rock-salt PuTe: calculated and measured properties

### Volume
| source | value | notes |
|---|---|---|
| MACE-MPA-0 (machine-learned potential) | 31.2 Å³/atom | calculated |
| PBEsol | 29.39 Å³/atom | calculated |
| r²SCAN+rVV10 | 31.15 Å³/atom | calculated |
| experiment | 29.55 Å³/atom | diffraction |
| experiment | 29.09 Å³/atom | diffraction |

### Lattice constant a
| source | value | notes |
|---|---|---|
| PBEsol | 6.172 Å | calculated |
| experiment | 6.183 Å | NaCl type |
| experiment | 6.15 Å | NaCl type |
| experiment | 6.151 Å | 300 K |
| experiment | 6.177 Å | NaCl type, 298 K |

### Density
| source | value | notes |
|---|---|---|
| r²SCAN+rVV10 | 9.91 g/cm³ | calculated |
| PBEsol | 10.5 g/cm³ | calculated |
| experiment | 10.33 g/cm³ | NaCl type, X-ray density |